First-principles data

With BEEF-vdW, we obtain for CaAlB3O7 (Cmme) a theoretical width of the largest electronic gap close to E_F of 5.537 eV and a theoretical highest occupied to lowest unoccupied eigenvalue gap of 5.537 eV.

Calculations on Ba substituting for Rb in CsRbAuP (P21/m) (1 in 8) with r2SCAN+rVV10 yield a theoretical width of the largest electronic gap close to E_F of 0.838 eV and a theoretical highest occupied to lowest unoccupied eigenvalue gap of 0.000 eV.

Calculations on a Si_Al center (site 2 of 2) in monoclinic AlIn2P3 (#6) (site fraction 1/4) with AK13 yield a theoretical width of the largest electronic gap close to E_F of 1.560 eV and a theoretical highest occupied to lowest unoccupied eigenvalue gap of 0.000 eV.

Calculations on a Cu_Mn center in triclinic VBiMnO5 (#1) (site fraction 1/4) with HSE yield a theoretical width of the largest electronic gap close to E_F of 2.644 eV, a theoretical highest occupied to lowest unoccupied eigenvalue gap of 2.644 eV, a total spin moment per cell of 4 Bohr magnetons and a highest spin magnetic moment among all atomic sites of 4.357 Bohr magnetons. Measurements on undoped VBiMnO5 (P-1) find a band gap of 1.8 eV (powder, diffuse reflectance).